{"compound": "ordered PbS0.5Se0.5", "space_group": "P-4m2", "method": "AM05", "remark": "doubtful", "hole mass (harmonic mean over directions) [m_e]": 0.599}
{"compound": "YAlO3", "space_group": "R32", "system": "at 4 GPa", "method": "PBEsol", "static dielectric constant": 18, "measured": "YAlO3 (Pnma) at ambient pressure: static permittivity 16 (298 K)"}
{"compound": "cubic potassium metaniobate", "method": "GW (G₀W₀@PBE)", "calculated band gap [eV]": 2.4}
{"compound": "zinc-blende CdTe", "space_group": "F-43m", "system": "-1% uniaxial strain along [111]", "method": "PBEsol", "lattice constant a [Å]": 6.484, "density [g/cm³]": 5.848, "mean distance to the nearest neighbour [Å]": 2.804, "shortest distance from Cd to its first shell of neighbours [Å]": 2.804, "longest distance from Cd to its first shell of neighbours [Å]": 2.809, "mean transverse strain [%]": 0.301, "measured": "unstrained CdTe (cubic, F-43m): a = 6.481 Å, density 5.86 g/cm³"}
{"compound": "ordered Ga0.2Al0.8As", "space_group": "Cm", "system": "-2% uniaxial strain along [001]", "method": "PBE0@PBE", "calculated smallest direct gap [eV]": 2.965}
{"compound": "PbSiCSn", "space_group": "Pmm2", "system": "on the lattice of GeSiCSn", "method": "PBEsol", "density of states within about 0.2 eV of the Fermi level [states/eV per atom]": 0.272}
{"compound": "ordered GaAs0.5P0.5", "space_group": "Cm", "system": "-1% uniaxial strain along [001]", "method": "PBEsol", "volume [Å³/atom]": 21}
{"compound": "LaAgLi", "space_group": "P-6m2", "method": "PET-OMat-S (machine-learned potential)", "bulk modulus [GPa]": 37}
{"compound": "antiperovskite Sr3PbO", "space_group": "Pm-3m", "method": "PBEsol", "volume [Å³/atom]": 27, "measured": "volume 27.32 Å³/atom (diffraction)"}
{"compound": "Ga5AlP6", "space_group": "Cm", "method": "GFN1-xTB (tight binding)", "volume [Å³/atom]": 22}
{"compound": "Ti2NbCN2", "space_group": "P3m1", "method": "PET-OMAD-S (machine-learned potential)", "elastic constant C44 [GPa]": 192.2, "Poisson's ratio (Hill average)": 0.246, "longitudinal speed of sound in a polycrystal [km/s]": 8.656, "transverse speed of sound in a polycrystal [km/s]": 5.025, "elastic Debye temperature [K]": 773.0}
{"compound": "CSi3", "space_group": "P3m1", "method": "GFN1-xTB (tight binding)", "shear modulus (Hill average) [GPa]": 63.10, "Young's modulus (Hill average) [GPa]": 160.1, "elastic constant C11 [GPa]": 191.5, "elastic constant C12 [GPa]": 60.59, "elastic constant C13 [GPa]": 67.23, "elastic constant C33 [GPa]": 281.6}
{"compound": "Sr4AlNbO8", "space_group": "C2/m", "method": "HSE06", "calculated smallest direct gap [eV]": 3.962}
{"compound": "KSnI2Br", "space_group": "Amm2", "system": "at 3 GPa", "method": "PBEsol", "volume [Å³/atom]": 39}
{"compound": "RuCo3Si8", "space_group": "R-3m", "system": "at 5 GPa", "method": "PET-OMAD-S (machine-learned potential)", "volume [Å³/atom]": 13}
{"compound": "MgCdH3F", "space_group": "Amm2", "system": "on the lattice of MgHgH3F", "method": "HSE06+D3(BJ)", "calculated band gap [eV]": 2.9}
{"compound": "SiTeO4", "space_group": "Cmmm", "method": "PBE+D3(BJ)", "volume [Å³/atom]": 11}
{"compound": "GeSi4C4Sn", "space_group": "P3m1", "system": "+1.6% biaxial strain in the (11-20) plane", "method": "LDA", "density of states within about 0.2 eV of the Fermi level [states/eV per atom]": 0.152}
{"compound": "stannous iodide", "system": "two-dimensional crystal, on the lattice of GeI2", "method": "WC", "hole mass (harmonic mean over directions) [m_e]": 0.833}
{"compound": "SrMg2CO", "space_group": "P3m1", "system": "-2.4% biaxial strain in the (10-10) plane", "method": "PBEsol+D3(BJ)", "energy relative to the unstrained cell [meV/atom]": 9.258, "mean in-plane stress, positive in tension [GPa]": -4.198}
{"compound": "Mn2Ni4InGa", "space_group": "R-3m", "method": "LDA", "net magnetic moment [μB/atom]": 1.0, "measured": "Mn2Ni4InGa (alloy, Fm-3m): saturation moment per atom 1.034 μB (6 K, SQUID magnetometry)"}
{"compound": "ordered Hf0.2Zr0.8N", "space_group": "R-3m", "method": "PET-OMat-S (machine-learned potential)", "volume [Å³/atom]": 12}
{"compound": "cadmium difluoride", "system": "two-dimensional crystal, +0.8% uniaxial strain along a shortest lattice vector", "method": "HSEsol", "electron affinity [eV]": 4.6}
{"compound": "Cd4Fe4CO", "space_group": "Pmmm", "method": "PBEsol", "density of states within about 0.2 eV of the Fermi level [states/eV per atom]": 0.876, "spin polarisation near the Fermi level [%]": -66.93, "largest spin moment on one atom [μB]": 2.837}